Compound & Symmetry & System & Theory & Remark & Result & observed \\
\hline
monoclinic Ge5Si11 & Pm & +1% biaxial (001) strain at constant perpendicular cell length & r2SCAN & - & hole effective mass (harmonic mean over directions) 0.172 m_e; E(ε) − E(0) 2.871 meV per atom; avg. in-plane stress (+ = tension) 2.248 GPa & - \\
cubic perovskite SrTiO3 & - & under an applied pressure of 20 GPa & rev-vdW-DF2 & doubtful & hole effective mass (harmonic mean over directions) 1.057 m_e & - \\
trigonal GaAlPAs & P3m1 & (0001) plane strained biaxially by -1% & LDA & - & hole effective mass (harmonic mean over directions) 0.211 m_e; E(ε) − E(0) 2.600 meV per atom; avg. in-plane stress (+ = tension) -1.950 GPa & - \\
Sr2HfZrO6 & I4/m & - & PBEsol & doubtful & hole effective mass (harmonic mean over directions) 2.323 m_e & - \\
V2MoO8 & - & two-dimensional structure & PBE & - & hole effective mass (harmonic mean over directions) 6.017 m_e & - \\
tetragonal ZrO2 & - & - & r2SCAN & doubtful & hole effective mass (harmonic mean over directions) 1.520 m_e; elastic stiffness coefficient c33 297.8 GPa & - \\
2H-WS2 & - & - & PBE & - & hole effective mass (harmonic mean over directions) 0.683 m_e & WS2 (single-layer 2H, P63/mmc): hole mass 0.45 m_e (monolayer, doped, 85 K, ARPES) \\
monoclinic Sn3Ge3N8 & Pm & -3% biaxial (001) strain at constant perpendicular cell length & PBEsol & doubtful & hole effective mass (harmonic mean over directions) 1.801 m_e & - \\